DFT results

Crystal, Symmetry, System, measured, Method, Result
BiKSeTe, R3m, "(112̄0) surface, 10.9 Å thick", -, LDA, E_vac − E_VBM 4.59 eV
PbO (lead(II) oxide), P4/nmm, "Re_{Pb}, 1/16 substitution", -, HSE06, total spin magnetic moment of the cell 3 μB; maximum local spin moment 1.352 μB
BaSnO3, R-3, "(11-20) surface, 5.7 Å film", "bulk BaSnO3 (cubic perovskite, Pm-3m): band gap 2.97 eV (single crystal, 300 K, STEM-EELS)", HSE12, calculated band gap 4.47 eV
Sc₂MgBr₆, C2/m, -, -, r²SCAN+D3(BJ), electronic density of states near the Fermi level (within about 0.4 eV) 0.494 states/eV per atom
ZrLu₂O₅, Cmcm, "(001) surface, 10.7 Å thick", -, PBEsol, electron affinity χ 1.39 eV
ZnHg₄Cd₃S₈, Pm, "Ag_{Cd} (site 3 of 3), 1/6 substitution", -, r²SCAN, energy of substitution 2.15 eV
NiPd₃, I4/mmm, "(100) surface, 5.7 Å thick", -, MS1, electronic density of states near the Fermi level (within about 0.2 eV) 0.980 states/eV per atom; DOS spin polarization near EF -33.69 %; maximum local spin moment 1.369 μB
Sr₃RaS₄, Cmmm, -, -, r²SCAN, unit-cell parameter a 8.781 Å; length of lattice vector b 12.40 Å; c-axis length 4.374 Å